First-principles data

We ran r2SCAN meta-GGA on triclinic ZrTi35N42 (P1) and found that its net spin moment is 0.0 μB per atom.

We ran r2SCAN meta-GGA on the (100) facet of monoclinic Co2GaGe (P2_1) (remark: on (100), with the saddle 0.46 eV below the gas) and found that its r²SCAN barrier height Eb for dissociative chemisorption of gaseous H2 is 0 eV.

We ran r2SCAN meta-GGA on monoclinic CoNi2Pt7 (P2/m) (remark: the magnetic order is undecided) and found that its net spin moment is 0.6 μB per atom.

When orthorhombic Cs2Sr2HfTi2O8F2 (Fmm2) is calculated with r2SCAN+rVV10, the ΔEf is -3.4 eV per atom.

We ran r2SCAN meta-GGA on the (130) facet of orthorhombic Ti2VN3 (Immm) and found that its surface formation energy is 1.5 J/m².

When ZnHf3V8O24 (P-1) is calculated with HSE06 hybrid DFT, the ΔEf is -2.7 eV per atom.

We ran r2SCAN meta-GGA on tetragonal K2ReO4 (I4/mmm) and found that its maximum local magnetic moment is 0.25 Bohr magnetons, its magnetisation μ0M is 0.00 T and its FM stabilisation energy against the most favourable competing order is -21 meV per magnetic atom.

We ran r2SCAN meta-GGA on triclinic Ca11As4Se5 (P-1) and found that its net spin moment is 0.0 μB per atom.

We ran r2SCAN meta-GGA on monoclinic VNi3 (P2_1/m) and found that its bulk modulus B0 is 240 GPa.

We ran r2SCAN meta-GGA on trigonal In9B28N37 (P3) and found that its atomic volume is 11 Å3/atom.

We ran scattering in proportion to the density of states in r2SCAN with spin-orbit coupling on NbPtAl (F-43m) (temperature: 300, doping: 20) and found that its n-type Seebeck coefficient S (n = 10²⁰ cm⁻³, T = 300 K, scattering rate ∝ DOS) is -10 μV/K and its Seebeck coefficient at 300 K and a hole concentration of 10²⁰ cm⁻³ (scattering rate proportional to the DOS) is -14 μV/K.

We ran r2SCAN meta-GGA on cubic LiCu2O4 (Fd-3m) and found that its bulk modulus B0 is 130 GPa.

We ran HSE06 hybrid DFT on SrGeOSe2 (P212121) and found that its calculated electronic band gap is 3.5 eV. When it is measured, the band gap is 3.16 eV (UV-vis diffuse reflectance).

When the (11-1) facet of monoclinic YAl3Te6 (P2/m) is calculated with r2SCAN+rVV10, the surface formation energy is 0.3 J/m².

We ran r2SCAN meta-GGA on the (023) surface of LaY2S4 (Cmcm) and found that its work function Φ is 3.5 eV.

We ran r2SCAN+rVV10 on tetragonal Cd4BeS5 (I-4) and found that its theoretical density is 4.60 g/cm3, its energy relative to competing phases is 21 meV/atom and its cohesive energy is 3.31 eV per atom.